Computed values

DFT (PBEsol) predicts that Y3Hf3CoHg2 (space group Amm2) (-1.6% uniaxial strain along [010]) has a volume of 22.5 Å³/atom. LAK gives rock salt NaBr (-3.6% biaxial strain in the (001) plane) a volume of 24.3 Å³/atom. When unstrained NaBr (Fm-3m) is measured, the volume is 26.65 Å³/atom (305 K, diffraction). PET-OMat-S (machine-learned potential) predicts that MnRu2Al (space group I4/mmm) (-3% biaxial strain in the (001) plane) has a volume of 12.9 Å³/atom. DFT (r2SCAN) predicts that RbNiCl3 (space group P63/mmc) (+1% uniaxial strain along [0001]) has a volume of 24.9 Å³/atom. As measured, unstrained RbNiCl3 (P63/mmc) has a volume of 24.74 Å³/atom (diffraction). RPBE predicts that In3NPAs (space group P3m1, trigonal) has a volume of 25.0 Å³/atom. PET-OMat-S (machine-learned potential) gives PdNi2 (space group P-3m1, trigonal) (+1% uniaxial strain along [0001]) a volume of 12.6 Å³/atom. DFT (PBE) gives Li2AgSb (space group Cmcm) a volume of 20.7 Å³/atom. Experimentally, Li2AgSb (F-43m) has a volume of 17.83 Å³/atom (diffraction). PET-MAD-S 1.6 (machine-learned potential) gives Ba2PtAuAs2 (space group P-6m2) (+0.75% biaxial strain in the (11-20) plane) a volume of 27.0 Å³/atom. PET-MAD-S 1.6 (machine-learned potential) gives MgZnO2 (space group P3m1, trigonal) (+0.75% biaxial strain in the (11-20) plane) a volume of 11.9 Å³/atom. EAM (force field) predicts that FePt (space group Pm-3m, cubic) (remark: not the ground state) has a volume of 12.3 Å³/atom. Measurements on FePt (P4/mmm) find a volume of 13.70 Å³/atom (diffraction). DFT (r2SCAN) predicts that PdAu (space group Imm2, orthorhombic) has a volume of 16.2 Å³/atom. MACE-MPA-0 (machine-learned potential) predicts that SnO2 (space group I-4) has a volume of 24.5 Å³/atom. Experimentally, SnO2 (P42/mnm) has a volume of 11.97 Å³/atom (diffraction).